Computed values

[HSE06] argutite (germania): aa component of the lattice thermal conductivity tensor at 300 K (phonon Boltzmann equation, DFT-HSE06) = 38.28 W m⁻¹ K⁻¹, κ_ph,b (300 K, HSE06 BTE) = 38.28 W m⁻¹ K⁻¹, lattice thermal conductivity along the c axis at 300 K (BTE, HSE06) = 62.82 W m⁻¹ K⁻¹, phonon mean free path at 50% cumulative lattice thermal conductivity at 300 K (BTE, HSE06) = 63.7 nm, HSE06-BTE average κ_lat at 300 K with no isotope scattering = 48.92 W m⁻¹ K⁻¹, 4-phonon scattering normalised by total scattering for heat-transporting modes at 300 K (phonon Boltzmann equation, HSE06 hybrid DFT) = 2.5 % [experiment: GeO2 (P42/mnm): thermal conductivity 52.9 W/(m K) (film, 1100 nm, along c, 300 K, time-domain thermoreflectance)]
[HSE06+D3] GePS in P2221: aa component of the lattice thermal conductivity tensor at 300 K (phonon Boltzmann equation, DFT-HSE06) = 10.90 W m⁻¹ K⁻¹, κ_ph,b (300 K, HSE06 BTE) = 1.99 W m⁻¹ K⁻¹, lattice thermal conductivity along the c axis at 300 K (BTE, HSE06) = 11.50 W m⁻¹ K⁻¹, 4-phonon scattering normalised by total scattering for heat-transporting modes at 300 K (phonon Boltzmann equation, HSE06 hybrid DFT) = 9.5 %, κ_L along the highest-κ_L direction (BTE, HSE06, 300 K) = 11.50 W m⁻¹ K⁻¹, phonon mean free path at 50% cumulative lattice thermal conductivity at 300 K (BTE, HSE06) = 72.7 nm